Calculated properties

HSE gives FeMoO4 [P-1] a theoretical least direct gap of 1.92 eV and a theoretical band gap with spin-orbit coupling of 1.89 eV.

HSEsol gives La2ZnO4 [Cmce] a theoretical least direct gap of 3.16 eV, a theoretical band gap with spin-orbit coupling of 3.16 eV, a density of 7.10 g/cm³ and an energy above competing phases of 62 meV/atom.

HSE predicts that CaO2Sn [Pmmn] has a theoretical least direct gap of 1.26 eV and a theoretical band gap with spin-orbit coupling of 1.11 eV.

r²SCAN gives antifluorite Na2O (no spin) a theoretical least direct gap of 2.62 eV.

HSE gives GeOs [P213] a theoretical least direct gap of 0.99 eV and a theoretical band gap with spin-orbit coupling of 0.54 eV.

r²SCAN predicts that AgBS2 [I-42d] (no spin) has a theoretical least direct gap of 2.52 eV.

HSE gives tetragonal BaO4W a theoretical least direct gap of 6.39 eV and a theoretical band gap with spin-orbit coupling of 6.29 eV.

When BaNb2O6 (phase not stated) is measured, the density is 5.44 g/cm³. When BaNb2O6 (C2221) is measured, the band gap is 3.84 eV (powder, diffuse reflectance) and the band gap is 3.77 eV (powder, diffuse reflectance). HSE predicts that BaNb2O6 [Fm-3m] has a theoretical least direct gap of 2.75 eV, a theoretical band gap with spin-orbit coupling of 2.71 eV, a density of 5.54 g/cm³ and an energy above competing phases of 94 meV/atom.

HSE predicts that CuIn24S36Si11 [P1] has a theoretical least direct gap of 0.56 eV.

r²SCAN+U gives tetragonal O3PbV a theoretical least direct gap of 1.86 eV and a theoretical band gap with spin-orbit coupling of 1.63 eV.

HSE gives K2AuP [Cmcm] a theoretical least direct gap of 1.49 eV and a theoretical band gap with spin-orbit coupling of 1.40 eV.

In the lab, GeTe (R3m) shows an optical gap of 0.8 eV (crystalline, approximate absorption edge, probably Burstein-shifted above the true gap). HSE gives cubic GeTe a theoretical least direct gap of 0.49 eV and a theoretical band gap with spin-orbit coupling of 0.34 eV.